Computed values

[r2SCAN+D3(BJ)-ATM] monoclinic Ga3GeCN3 [Pm, No. 6], P = 4.5 GPa: εs = 9.9
[PET-OMat-S (machine-learned potential)] orthorhombic RuTaCN [Amm2, No. 38]: wavenumber of the lowest-lying optical phonon at the Brillouin zone centre (negative if imaginary) = -89.98 cm⁻¹
[LAK] ZrGeO4 [I41/amd]: harmonic mean of the directional hole effective masses = 2.624 mₑ
[r2SCAN+rVV10] hexagonal boron nitride, [1-100] axis strained uniaxially by -1.5%: volume = 8.7 Å³ per atom [measured: unstrained BN (P63/mmc): volume 9.04 Å³/atom (diffraction)]
[HSE06] Sr2IrBiO6 [P-1] (remark: not the ground state): highest spin magnetic moment among all atomic sites = 1.039 μ_B
[r2SCAN] orthorhombic Mo3Mn3Ir3SiGe2 [Imm2, No. 44] (remark: doubtful): calculated density = 12.03 g/cm^3, average nearest-neighbour interatomic distance = 2.597 Å, a = 4.275 Å, lattice parameter b = 12.83 Å, c-axis length = 6.054 Å, average distance from Si to its 8 nearest neighbors = 2.592 Å
[HSE06+D3(BJ)] trigonal Hf2TiSe3Te3 [P3m1, No. 156], P = 1 GPa: computed bandgap energy = 0.00 eV
[HSE06] Bi12SnO20 [I23], -3.6% uniaxial strain along [111]: computed bandgap energy = 3.60 eV [measured: unstrained Bi12SnO20 (I23): band gap 2.86 eV (powder, 295 K, diffuse reflectance)]